First-principles data

Q: What does r2SCAN give for InAl5As6 (space group P3m1) (remark: doubtful: it includes the strain energy of another functional's geometry)?
A: The formation energy is -0.58 eV per atom.

Task: estimate the PBE result for TaVSe5 (space group Pm).
Answer: formation energy -0.43 eV per atom

Q: What does AM05 give for ordered Ge0.5Si0.5O2 (space group Cmmm) (remark: doubtful: it includes the strain energy of another functional's geometry)?
A: The formation energy is -2.14 eV per atom.

Q: What does MACE-MPA-0+D3(BJ) (machine-learned potential) give for CuAsPCl (space group P3m1)?
A: The formation energy is -0.21 eV per atom.

Task: estimate the SevenNet-0 (machine-learned potential) result for HfZrCN (space group P2/m) (starting from P2/m structure 1).
Answer: formation energy -1.40 eV per atom

Q: What does PBE give for NaAg2NbTe4 (space group I-42m) (remark: doubtful: it includes the strain energy of another functional's geometry)?
A: The formation energy is -0.26 eV per atom.

Q: What does LDA give for ScB7N8 (space group Cm) (remark: doubtful: it includes the strain energy of another functional's geometry)?
A: The formation energy is -1.35 eV per atom.

Task: estimate the PBEsol result for Mo5RuAl2 (space group P-4m2).
Answer: formation energy -0.22 eV per atom

Task: estimate the PBEsol result for YSc2N3 (space group P-3m1).
Answer: formation energy -1.98 eV per atom

Task: estimate the PET-OMat-S (machine-learned potential) result for TiSiC2 (space group P3m1).
Answer: formation energy -0.12 eV per atom

Q: What does PBE+U give for MgGd2IrO6 (space group P2_1/c)?
A: The formation energy is -2.91 eV per atom.

Task: estimate the PBE+D3(BJ) result for In4S3Te3 (space group P2/m).
Answer: formation energy -0.39 eV per atom

Q: What does PET-MAD-S 1.6 (machine-learned potential) give for an ultrathin sheet of PbCl2?
A: The formation energy is -1.34 eV per atom.

Task: estimate the PBEsol result for Ru4RhCo3 (space group Pmm2).
Answer: formation energy 0.09 eV per atom

Task: estimate the PBE+U result for Eu2NiSi12 (space group P4/nbm).
Answer: formation energy -0.02 eV per atom

Q: What does vdW-DF-cx give for Co3Cu3Sn2 (space group R-3m) (remark: doubtful: it includes the strain energy of another functional's geometry)?
A: The formation energy is 0.13 eV per atom.

Task: estimate the SevenNet-l3i5 (machine-learned potential) result for Cu2GeO4 (space group I-42m) (remark: doubtful: it relaxed to a cell whose proportions differ from the given one's by over 8%).
Answer: formation energy -0.91 eV per atom

Task: estimate the PET-MAD-S 1.6 (machine-learned potential) result for NbZr5N6 (space group C2/m).
Answer: formation energy -1.83 eV per atom

Q: What does TPSS give for ordered Mg0.2Zn0.8O (space group R3m) (remark: doubtful: it includes the strain energy of another functional's geometry)?
A: The formation energy is -1.68 eV per atom.

Q: What does PBEsol give for an ultrathin sheet of SnZrS4?
A: The formation energy is -0.93 eV per atom.

Q: What does optB88-vdW give for Nb3MoCN3 (space group Pmm2) (remark: doubtful: it includes the strain energy of another functional's geometry)?
A: The formation energy is -0.87 eV per atom.

Task: estimate the PBE result for LaBa2NbO6 (space group P4/mmm).
Answer: formation energy -2.83 eV per atom

Q: What does revPBE give for Hf3NbN4 (space group P4/mmm)?
A: The formation energy is -1.60 eV per atom.

Q: What does PBEsol give for Zn3Se2 (space group P4mm)?
A: The formation energy is -0.13 eV per atom.

Task: estimate the SevenNet-0 (machine-learned potential) result for Ag2ScAlO4 (space group P-3m1).
Answer: formation energy -2.10 eV per atom

Task: estimate the PBE result for Cs2CoS2 (space group Ibam).
Answer: formation energy -0.78 eV per atom

Task: estimate the PBEsol result for ZrMoN2 (space group P-3m1) (remark: doubtful: it includes the strain energy of another functional's geometry).
Answer: formation energy -1.04 eV per atom

Q: What does AM05 give for In3Ag5Se4 (space group Cm) (remark: doubtful: it includes the strain energy of another functional's geometry)?
A: The formation energy is -0.06 eV per atom.

Q: What does PBE give for ordered In0.8Al0.2P (space group Cm) (remark: doubtful: it includes the strain energy of another functional's geometry)?
A: The formation energy is -0.32 eV per atom.

Q: What does rev-vdW-DF2 give for WSeTe (space group Pnma)?
A: The formation energy is -0.28 eV per atom.

Q: What does PBE give for Li4AgCl5 (space group Immm)?
A: The formation energy is -1.55 eV per atom.

Task: estimate the LDA result for rocksalt ScP (space group Fm-3m).
Answer: formation energy -1.63 eV per atom
Measurements on it find a formation enthalpy of -343 kJ/mol (298 K, Knudsen effusion at 1767-2209 K).